We ran DFT (PBEsol) on tetragonal BaMn2As2 (space group I4/mmm, No. 139) (at 20 GPa) and found that its density is 8.018 g/cm³, its mean distance to the nearest neighbour is 2.454 Å and its mean distance from the Mn site to its 4 nearest neighbours is 2.295 Å. We ran DFT (PBE) on cubic perovskite PbSnO3 (space group Pm-3m, No. 221) (remark: doubtful) and found that its density is 8.811 g/cm³, its mean distance to the nearest neighbour is 2.236 Å and its mean distance from the Sn site to its 6 nearest neighbours is 2.065 Å. Experimentally, PbSnO3 (phase not stated) has a density of 8.1 g/cm³. We ran DFT (PBE) on gray As and found that its density is 5.510 g/cm³, its mean distance to the nearest neighbour is 2.555 Å, its lattice constant a is 3.817 Å, its lattice constant c is 10.74 Å and its mean distance from the As site to its 3 nearest neighbours is 2.555 Å. When it is measured, the density is 5.72 g/cm³ (grey metallic (rhombohedral)) and a = 3.76, c = 10.555 Å (powder, 298 K). We ran rev-vdW-DF2 on hexagonal ScB2N3 (space group P-6m2, No. 187) and found that its density is 2.834 g/cm³, its mean distance to the nearest neighbour is 1.730 Å, its lattice constant a is 2.995 Å, its lattice constant c is 16.38 Å and its mean distance from the Sc site to its 3 nearest neighbours is 1.729 Å. We ran rev-vdW-DF2 on α-GeTe (space group R3m) and found that its density is 6.043 g/cm³, its mean distance to the nearest neighbour is 2.843 Å, its lattice constant a is 4.205 Å, its lattice constant c is 10.78 Å and its shortest distance from Ge to another atom is 2.843 Å. Measurements on it find a density of 6.2 g/cm³ (rhombohedral, low-temperature, experimental density) and a = 4.17, c = 10.66 Å (rhombohedral). We ran DFT (PBEsol) on tetragonal MgCo4O5 (space group I-4m2, No. 119) and found that its density is 5.176 g/cm³, its mean distance to the nearest neighbour is 1.914 Å, its lattice constant a is 3.209 Å, its lattice constant c is 21.18 Å and its mean distance from the Co site to its 4 nearest neighbours is 1.913 Å. We ran DFT (PBE) on monoclinic HfSnO4 (space group P2/c, No. 13) and found that its density is 8.030 g/cm³, its mean distance to the nearest neighbour is 2.063 Å, its lattice constant a is 4.865 Å, its lattice constant b is 5.806 Å, its lattice constant c is 5.290 Å and its β of the conventional cell is 91.02 °. When cubic Zn2Si (space group Fd-3m, No. 227) is calculated with DFT (PBEsol), the density is 5.775 g/cm³, the mean distance to the nearest neighbour is 2.673 Å, the lattice constant a is 7.149 Å and the mean distance from the Si site to its 16 nearest neighbours is 2.997 Å. We ran DFT (PBEsol) on monoclinic TaSi3C4 (space group Pm, No. 6) and found that its density is 4.168 g/cm³, its mean distance to the nearest neighbour is 1.814 Å, its lattice constant a is 6.477 Å, its lattice constant b is 2.786 Å, its lattice constant c is 7.528 Å and its β of the conventional cell is 113.3 °. We ran DFT (PBE) on monoclinic La2YLuO6 (space group Pm, No. 6) and found that its density is 7.060 g/cm³, its mean distance to the nearest neighbour is 2.276 Å, its lattice constant a is 5.960 Å, its lattice constant b is 3.784 Å and its β of the conventional cell is 90.74 °. We ran DFT (PBEsol) on Al3InN4 (space group I4/mmm) and found that its density is 5.487 g/cm³, its mean distance to the nearest neighbour is 2.046 Å, its lattice constant a is 4.264 Å, its lattice constant c is 8.381 Å and its mean distance from the Al site to its 6 nearest neighbours is 2.106 Å. We ran DFT (PBEsol) on rhombohedral TiSnO4 (space group R-3m, No. 166) and found that its density is 6.339 g/cm³, its mean distance to the nearest neighbour is 2.117 Å, its lattice constant a is 3.427 Å, its lattice constant c is 17.82 Å and its mean distance from the Sn site to its 8 nearest neighbours is 2.177 Å. When BaSb2 (space group Pa-3) is calculated with DFT (PBEsol), the density is 4.823 g/cm³, the mean distance to the nearest neighbour is 2.927 Å, the lattice constant a is 8.065 Å and the shortest distance from Ba to another atom is 3.439 Å. When cubic MnSi (space group Pm-3m, No. 221) is calculated with DFT (PBE), the density is 6.306 g/cm³, the mean distance to the nearest neighbour is 2.421 Å, the lattice constant a is 2.796 Å and the mean distance from the Mn site to its 8 nearest neighbours is 2.421 Å. Experimentally, MnSi (cubic, P213) has a density of 5.9 g/cm³. We ran DFT (PBEsol) on tetragonal Hg4CI4 (space group I4/mmm, No. 139) and found that its density is 9.561 g/cm³, its mean distance to the nearest neighbour is 2.774 Å, its lattice constant a is 5.245 Å, its lattice constant c is 16.69 Å and its mean distance from the Hg site to its first shell of neighbours is 2.517 Å. When tetragonal MoAs2 (space group I4/mmm, No. 139) is calculated with PBE+D3(BJ), the density is 8.670 g/cm³, the mean distance to the nearest neighbour is 2.732 Å, the lattice constant a is 3.343 Å, the lattice constant c is 8.423 Å and the mean distance from the Mo site to its 8 nearest neighbours is 2.732 Å.